Q: What does r²SCAN give for a substitutional tin impurity at the aluminum site (Sn_Al) in AlTi2C MAX phase (P6_3/mmc) (dopant: Sn, 25%)?
A: The lattice constant a is 3.084 Å, the lattice constant c is 13.71 Å, the mean distance from the doped site to its 12 nearest neighbours is 3.018 Å and the change in volume per atom is 1.910 %.

Task: estimate the PBEsol result for a substitutional bismuth impurity at the manganese site (Bi_Mn) in MnYb2Se4 (I4_1/amd) (substituted fraction x = 1/4).
Answer: lattice constant a 8.088 Å, lattice constant c 11.34 Å, mean distance from the doped site to its 4 nearest neighbours 2.733 Å and change in volume per atom 3.960 %

Task: estimate the r²SCAN result for PdCu5 (Cmmm).
Answer: lattice constant a 3.678 Å, lattice constant b 10.78 Å, lattice constant c 3.654 Å, density 9.727 g/cm³, mean distance to the nearest neighbour 2.533 Å and shortest distance between two atoms 2.504 Å

Task: estimate the r²SCAN result for a substitutional hafnium impurity at the tantalum site (Hf_Ta) in IrTaSi (Pnma) (substituted fraction x = 1/8).
Answer: lattice constant a 6.408 Å, lattice constant b 3.799 Å, lattice constant c 7.287 Å, mean distance from the doped site to its 15 nearest neighbours 2.971 Å and change in volume per atom 0.781 %

Task: estimate the r²SCAN result for V5W4 (P-3m1).
Answer: lattice constant a 4.330 Å and lattice constant c 7.942 Å

Task: estimate the r2SCAN+D3(BJ) result for MoW3Se7Te (Pm).
Answer: lattice constant a 5.756 Å, lattice constant b 3.328 Å and lattice constant c 13.26 Å

Task: estimate the r2SCAN+rVV10 result for W2S2SeTe (P3m1).
Answer: lattice constant a 3.284 Å and lattice constant c 26.26 Å

Task: estimate the r²SCAN result for In substituting for Zn (next to 5 Ir, 1 Sr and 4 Zn) in SrIr5Zn7 (C2) (1 in 14).
Answer: lattice constant a 10.44 Å, lattice constant b 8.601 Å, lattice constant c 5.512 Å, mean distance from the doped site to its 10 nearest neighbours 2.839 Å and change in volume per atom 1.508 %

Q: What does r²SCAN give for a substitutional lead impurity at the magnesium site (Pb_Mg) (site 3 of 3) in Hf3Mg5 (P4/mmm) (substituted fraction x = 1/20)?
A: The lattice constant a is 3.100 Å, the lattice constant c is 18.68 Å, the mean distance from the doped site to its 12 nearest neighbours is 3.201 Å and the change in volume per atom is 0.485 %.

When V3BaO8 (P21/m) is measured, a = 7.432, b = 5.549, c = 8.2 Å (monoclinic, powder XRD, on the paper's own axes).
Q: What does r²SCAN give for V3BaO8 (P2_1/m)?
A: The lattice constant a is 7.423 Å, the lattice constant b is 5.530 Å and the lattice constant c is 8.233 Å.

Q: What does r²SCAN give for InPd7Sb2 (I4/mmm)?
A: The lattice constant a is 4.039 Å, the lattice constant c is 21.96 Å, the density is 10.23 g/cm³, the mean distance to the nearest neighbour is 2.695 Å and the shortest distance between two atoms is 2.647 Å.

Q: What does r²SCAN give for a substitutional bismuth impurity at the selenium site (Bi_Se) (next to 4 Zn) in Zn5HgSe2Te4 (P3) (dopant: Bi, 16.7%)?
A: The lattice constant a is 7.410 Å, the lattice constant c is 7.073 Å, the mean distance from the doped site to its 4 nearest neighbours is 2.647 Å and the change in volume per atom is 1.538 %.

Measurements on ZnS (P63mc) find a = 3.814, c = 6.257 Å (wurtzite).
Q: What does PBEsol give for hexagonal ZnS?
A: The lattice constant a is 3.784 Å and the lattice constant c is 6.211 Å.

Q: What does r²SCAN give for a substitutional mercury impurity at the zinc site (Hg_Zn) (site 2 of 3) in Zn3CdCsAs3 (Pmm2) (substituted fraction x = 1/12)?
A: The lattice constant a is 4.257 Å, the lattice constant b is 4.330 Å, the lattice constant c is 10.85 Å, the mean distance from the doped site to its 4 nearest neighbours is 2.794 Å and the change in volume per atom is 1.680 %.

Experimentally, Ti (P63/mmc) has a = 2.95, c = 4.683 Å (α, hcp, commercially pure).
Q: What does r²SCAN give for alpha-Ti?
A: The lattice constant a is 2.936 Å and the lattice constant c is 4.638 Å.

Q: What does PBEsol give for AlGa3Co4 (P4/mmm)?
A: The lattice constant a is 2.838 Å and the lattice constant c is 11.32 Å.

Q: What does r²SCAN give for Y2Sc2In3N7 (C2/m)?
A: The lattice constant a is 5.754 Å, the lattice constant b is 3.322 Å and the lattice constant c is 18.89 Å.

Task: estimate the r²SCAN result for a substitutional gold impurity at the silver site (Au_Ag) in ZnAgMg2Ba (I4mm) (substituted fraction x = 1/9).
Answer: lattice constant a 4.604 Å, lattice constant c 12.36 Å, mean distance from the doped site to its 5 nearest neighbours 2.799 Å and change in volume per atom -0.350 %

Q: What does r²SCAN give for Al7Ag2La3 (R-3m)?
A: The lattice constant a is 5.700 Å and the lattice constant c is 27.05 Å.

Q: What does PBEsol give for FePtNi2 (I-4m2)?
A: The lattice constant a is 3.629 Å and the lattice constant c is 7.240 Å.

Task: estimate the r²SCAN result for La2Au3GaAl4 (C222).
Answer: lattice constant a 6.246 Å, lattice constant b 6.268 Å and lattice constant c 10.55 Å

Q: What does r²SCAN give for PdCuLaSb2 (P4/nmm)?
A: The lattice constant a is 4.642 Å and the lattice constant c is 10.40 Å.

Task: estimate the r²SCAN result for a substitutional lead impurity at the silver site (Pb_Ag) in Ga4CuAg (P4/mmm) (substituted fraction x = 1/4).
Answer: lattice constant a 4.111 Å, lattice constant c 6.494 Å, mean distance from the doped site to its 8 nearest neighbours 2.916 Å and change in volume per atom 4.621 %

Task: estimate the r²SCAN result for a substitutional molybdenum impurity at the tantalum site (Mo_Ta) in Ta2O5 (Cmmm) (dopant: Mo, 25%).
Answer: lattice constant a 3.876 Å, lattice constant b 12.91 Å, lattice constant c 3.838 Å, mean distance from the doped site to its 6 nearest neighbours 1.967 Å and change in volume per atom -0.500 %